LDA run on γ-TiAl (space group P4/mmm) finished: volume = 15.2 Å³ per atom
PBE run on orthorhombic SnGe2O6 (space group C222) finished: volume = 18.8 Å³ per atom
rigid-ion Morse (force field) run on BaSrTi2O6 (space group Fm-3m), -1% uniaxial strain along [110] finished: volume = 12.4 Å³ per atom
PBE run on monoclinic ordered InP0.5As0.5 (space group Cm), uniaxial strain ∥ [100]: +2% finished: volume = 28.3 Å³ per atom
PET-MAD-S 1.6 (machine-learned potential) run on orthorhombic ZrPbO3 (space group Amm2), (001) plane strained biaxially by +1.2% finished: volume = 14.8 Å³ per atom; vs expt.: unstrained ZrPbO3 (Amm2): volume 14.36 Å³/atom (diffraction)
PBE+U run on MgMnFeO4 (space group Pmn21) finished: volume = 11.2 Å³ per atom
PBE run on α-Li3Sb finished: volume = 19.8 Å³ per atom; vs expt.: volume 19.88 Å³/atom (diffraction)
PBE run on orthorhombic WNbCN (space group Pmm2) finished: volume = 10.8 Å³ per atom
PBEsol run on tetragonal Al9CuAg2 (space group P4/mmm), (001) plane strained biaxially by +2.4% finished: volume = 16.4 Å³ per atom
LDA run on 3R-MoS2, uniaxial strain ∥ [0001]: +2% finished: volume = 17.1 Å³ per atom; vs expt.: unstrained MoS2 (R3m): volume 17.73 Å³/atom (diffraction)
PBEsol run on GaSc4N5 (space group R-3m) finished: volume = 10.8 Å³ per atom
r2SCAN run on ZrHfO4 (space group P21/m), at 6 GPa finished: volume = 10.8 Å³ per atom